Task: estimate the DFT (PBE) result for LuTaO4 (P2/c) (remark: doubtful).
Answer: hole mass (harmonic mean over directions) 2.109 m_e

Task: estimate the vdW-DF-cx result for B substituting for C in Ti2GaC MAX phase (P63/mmc) (25% B).
Answer: density of states within about 0.4 eV of the Fermi level 0.462 states/eV per atom

Task: estimate the DFT (PBEsol) result for ordered Zr0.2Ti0.8N (R-3m).
Answer: elastic constant C33 504.8 GPa, elastic constant C44 218.1 GPa and Poisson's ratio (Hill average) 0.232

Q: What does DFT (r2SCAN) give for C14 ZrAl2?
A: The volume is 17.6 Å³/atom.

Task: estimate the PBE+D3(BJ) result for a 2D sheet of ordered WS1.5Se0.5 (Cm) (2 layers) (remark: doubtful).
Answer: electron affinity 4.34 eV

Q: What does DFT (PBEsol) give for rock-salt ZnO?
A: The energy of formation is -1.38 eV/atom.
When ZnO (zincite, P63mc) is measured, the formation enthalpy is -348.3 kJ/mol (298 K).

Task: estimate the DFT (PBEsol) result for carbon at the nitrogen position (CN) in hexagonal antiperovskite NaBa3N (1 in 6).
Answer: substitution energy 2.83 eV

Q: What does PBE+D4 give for a (10-11) slab of Au4Ag (R-3m) (5.0 Å film) (remark: doubtful: it includes the strain energy of another functional's geometry)?
A: The surface energy is 1.42 J/m2.

Q: What does DFT (PBEsol) give for magnesium at the scandium position (MgSc) in Sc4Ir7Si6 (Im-3m) (1 in 8)?
A: The density of states within about 0.4 eV of the Fermi level is 0.430 states/eV per atom.

Task: estimate the DFT (LDA) result for a (11-20) slab of ordered Al0.5In0.5N (R-3m) (7.6 Å film).
Answer: theoretical band gap 0.00 eV
When Al0.5In0.5N (alloy, wurtzite, P63mc) is measured, the optical gap is 2.56 eV (film, sputtered on sapphire, degenerate n-type 10^20-10^21 cm-3, Burstein-Moss shifted).

Q: What does HSE06@PBE give for a sheet of tetragonal BiOI (P4/nmm) (3 layers)?
A: The theoretical band gap is 2.30 eV.
When bulk BiOI (tetragonal, P4/nmm) is measured, the band gap is 1.9 eV (powder, UV-vis diffuse reflectance).

Task: estimate the DFT (PBEsol) result for the (11-20) surface of Sn2GeSeTe2 (P3m1) (6.5 Å film) (remark: doubtful: it includes the strain energy of another functional's geometry).
Answer: surface energy 0.40 J/m2

Task: estimate the PBE+D3 result for the (11-20) surface of Ga2NAs (R3m) (7.3 Å film).
Answer: electron affinity 4.40 eV

Q: What does DFT (LDA) give for the (110) surface of Na3Pb2 (C2/m) (5.1 Å film)?
A: The mean distance to the nearest neighbour is 3.155 Å, the distance between the film's outermost nuclei is 3.789 Å and the shortest distance between two atoms is 3.149 Å.

Q: What does PBEsol+D3 give for a 2D sheet of ordered Ge0.5Si0.5P (Cm) (3 layers) (remark: doubtful: it includes the strain energy of another functional's geometry)?
A: The cleavage energy is 0.60 J/m2.

Q: What does DFT (r2SCAN) give for a (100) slab of SnPbSeTe (P4/nmm) (6.6 Å film)?
A: The mean distance to the nearest neighbour is 2.808 Å, the distance between the film's outermost nuclei is 4.383 Å and the shortest distance between two atoms is 2.534 Å.